Computed values

* orthorhombic Ir$_2$Si in No. 62, substitutional copper on the silicon site (Cu$_{Si}$), site fraction 1/8: HSE06 (remark: doubtful: it includes the strain energy of another functional's geometry) substitutional energy 2.62 eV
* triclinic RaIrPtSe$_5$O in No. 1: r2SCAN atomic volume 25.8 Å3/atom
* monoclinic AgHgPS$_4$ in No. 7, neutral antisite phosphorus on the mercury sublattice (P$_{Hg}$), calculated in a cell of 28 atoms: PBEsol+D3 computed widest band gap in the vicinity of the Fermi level 0.694 eV, computed energy of the lowest unoccupied state relative to the highest occupied state 0.212 eV; vs experimental value: undoped AgHgPS4 (Pc): band gap 2.63 eV (optical band gap)
* orthorhombic CaPdNiAl$_5$ in No. 44, neutral missing calcium atom (V$_{Ca}$), 32-atom cell, μ$_i$ = μ$_i$(pure element): PET-OMat-S (machine-learned potential) energy of formation 3.07 eV
* Ruddlesden–Popper Sr$_3$Ti$_2$O$_7$ in No. 139, substitutional bromine on the oxygen site (Br$_{O}$) (site 2 of 3), site fraction 1/14: r2SCAN-L (remark: doubtful) net μ$_{spin}$ per cell 0.254 μ_B, maximum local spin moment 0.089 μ_B
* orthorhombic Mg$_3$Zr$_2$Ga$_3$ in No. 47, substitutional silver on the magnesium site (Ag$_{Mg}$) (site 1 of 3), site fraction 1/12: PBEsol DOS within ~0.4 eV of E$_F$ 0.350 states/eV per atom
* monoclinic Ti$_2$Te$_3$ in No. 12, (010) face, 5.6-Å-thick slab: HSE12s (remark: doubtful) computed electronic band gap 0.23 eV
* orthorhombic Nb$_5$Ru in No. 65: r2SCAN reflectance (589 nm) 67.51 %, 589 nm extinction coefficient 4.713, 193 nm refractive index 0.988, 193 nm extinction coefficient 2.927
* tetragonal AgGa$_6$ in No. 123, substitutional aluminum on the gallium site (Al$_{Ga}$) (12-fold site), site fraction 1/24: vdW-DF3-opt2 (remark: doubtful: it includes the strain energy of another functional's geometry) substitutional energy -0.07 eV
* TaMn4Cr in Amm2: r2SCAN (remark: doubtful) atomic volume 14.7 Å3/atom
* HfZr3P4 in P3m1, neutral P interstitial, 32-atom cell: r2SCAN DOS within ~0.4 eV of E$_F$ 0.401 states/eV per atom
* orthorhombic W$_2$Ru$_5$Co in No. 38, substitutional zirconium on the tungsten site (Zr$_{W}$) (site 1 of 2), site fraction 1/8: r2SCAN DOS within ~0.4 eV of E$_F$ 0.980 states/eV per atom
* hexagonal La$_7$Rh$_3$ in No. 186, substitutional iridium on the rhodium site (Ir$_{Rh}$), site fraction 1/12: HSE06 (remark: doubtful: it includes the strain energy of another functional's geometry) substitutional energy 0.03 eV
* Ir4Ni in R-3m, (10-11) surface, 9.3 Å film: vdW-DF (remark: doubtful: it includes the strain energy of another functional's geometry) surface energy γ 2.75 J/m2
* monoclinic V$_4$AgAuS$_8$ in No. 8: LDA (remark: doubtful: it includes the strain energy of another functional's geometry) E$_{mix}$ (ref. V$_2$AuS$_4$ and V$_2$AgS$_4$, both Imm2) -1.948 meV atom⁻¹
* ScRhCu2 in I4/mmm: PET-OMAD-S (machine-learned potential) bulk modulus K 142 GPa
* tetragonal ScTiCu$_4$Al$_2$ in No. 141, (110) face, 8.6-Å-thick slab: MACE-MPA-0 (machine-learned potential) surface energy γ 1.56 J/m2
* tetragonal Ti$_4$RuCoCu$_2$ in No. 99, (110) face, 4.3-Å-thick slab: PBEsol surface energy γ 2.03 J/m2
* CsYHgSe3 in Cmcm, (110) surface, 12.2 Å film: HSE06 CBM depth below vacuum 2.72 eV
* orthorhombic Sr$_2$PbGe$_2$ in No. 65, (100) face, 4.0-Å-thick slab: r2SCAN work function φ 3.47 eV
* rhombohedral ordered Mg$_{0.5}$Zn$_{1.5}$GeO$_4$ in No. 166: vdW-DF-C09 enthalpy of formation -1.90 eV atom⁻¹
* monoclinic Rb$_2$P$_2$MnS$_6$ in No. 14, (010) face, 6.1-Å-thick slab: r2SCAN valence band maximum below the vacuum level 4.32 eV
* Pd2Cu in I4/mmm, (101) surface, 13.2 Å film: r2SCAN+SOC work function φ 4.77 eV
* triclinic Pb$_6$STe$_5$ in No. 2, substitutional antimony on the lead site (Sb$_{Pb}$) (next to 1 S and 5 Te), site fraction 1/12: r2SCAN lattice parameter a 4.561 Å, cell length b 7.894 Å, lattice parameter c 12.05 Å, mean distance between the dopant and its 6 nearest neighbours 3.126 Å, relative variation of the volume per atom 0.421 %
* hexagonal Mn$_4$AuC$_2$As in No. 187, substitutional rhenium on the manganese site (Re$_{Mn}$) (site 1 of 2), site fraction 1/16: r2SCAN DOS within ~0.4 eV of E$_F$ 0.430 states/eV per atom, spin polarization near E$_F$ -18.21 %, net μ$_{spin}$ per cell 39.71 μ_B, maximum local spin moment 2.929 μ_B
* trigonal GeBiTe$_3$ in No. 162, freestanding sheet, 3L: r2SCAN+D3(BJ)-ATM valence band maximum below the vacuum level 5.16 eV
* orthorhombic Ba$_3$Ga$_2$Ge$_2$ in No. 71: r2SCAN+SOC (remark: doubtful: it includes the strain energy of another functional's geometry) enthalpy of formation -0.68 eV atom⁻¹
* pyrite-type SiN$_2$, (001) face, 8.9-Å-thick slab: HSE06 computed electronic band gap 4.81 eV
* UV2 in Fd-3m, neutral V vacancy, 24-atom cell, V-rich: HSE06 (remark: doubtful: it includes the strain energy of another functional's geometry) energy of formation -0.96 eV
* monoclinic AsP in No. 10, freestanding sheet, 1-layer-thick film: rMGGAC CBM depth below vacuum 3.76 eV
* rhombohedral ordered BaGa$_{0.5}$Al$_{0.5}$ in No. 160, neutral antisite gallium on the aluminum sublattice (Ga$_{Al}$), 28-atom cell, μ$_i$ = μ$_i$(pure element): r2SCAN energy of formation -0.38 eV
* rhombohedral Ag$_5$Cu$_3$ in No. 160: EV93 DOS within ~0.2 eV of E$_F$ 0.279 states/eV per atom